Crystal  Space group  measured  Method  Result
Sc3Fe2F15  P4/mmm  -  r2SCAN+U  volume per atom 15.6 Å^3/atom
Mn2CoGe2  I4/mmm  -  r²SCAN  total magnetic moment per atom 0.00 Bohr magnetons per atom
Ni7O8  Fm-3m  -  r²SCAN  total magnetic moment per atom 0.00 Bohr magnetons per atom
B2 ScRu  Pm-3m  volume = 16.43 Å³/atom (diffraction)  GGA-PBEsol  volume per atom 15.9 Å^3/atom
CsCl-type IrLu  -  -  r²SCAN  total magnetic moment per atom 0.00 Bohr magnetons per atom
LiFeO2  P-4n2  -  r2SCAN+U  volume per atom 8.9 Å^3/atom
Co5Si2  C2/m  -  r²SCAN  maximum on-site magnetic moment 1.96 Bohr magnetons; magnetisation μ0M 1.08 T; absolute spin polarisation at the Fermi level 24 %; magnetic energy difference ΔE = E_other − EFM (lowest-energy other order) 64 meV per magnetic atom
AlBa2F7  P42/m  -  HSE  calculated direct gap Eg^dir 8.64 eV